Within DFT (PBEsol), CuLaSi (space group P$\bar{6}$m2, hexagonal) is found to have a calculated band gap of 0.00 eV.
Within GW (G0W0 from r²SCAN), OSrTeZn (space group P6$_3$mc, hexagonal) is found to have a calculated band gap of 3.26 eV.
Within HISS, Al$_2$ZnZr (space group P4/mmm, tetragonal) is found to have a calculated band gap of 0.00 eV.
Within HSE06 hybrid DFT, AlGa$_2$Zr (space group I$\bar{4}$m2, tetragonal) is found to have a calculated band gap of 0.00 eV.
As measured, AgInTe2 (I-42d) has a band gap of 0.96 eV. AgInTe$_2$ (space group P3m1, trigonal) was studied in r2SCAN meta-GGA, where its calculated band gap equals 0.00 eV.
Experimentally, unstrained AlAu2 (phase not stated) has a band gap of 0 eV (metallic, no gap). MoSi2-type AlAu$_2$ (+1.6% strain along the [110] axis, no transverse cell relaxation) was studied in HSE06 hybrid DFT, where its calculated band gap equals 0.00 eV.
Co$_2$GaRu (space group Fm$\bar{3}$m, cubic) was studied in HSE06 hybrid DFT, where its calculated band gap equals 0.00 eV.
Within r²SCAN+rVV10, Fe$_2$Ga$_2$S$_5$ (space group P$\bar{3}$m1, trigonal) (uniaxially strained by +1.2% along [11$\bar{2}$0]) (remark: not the ground state) is found to have a calculated band gap of 0.30 eV.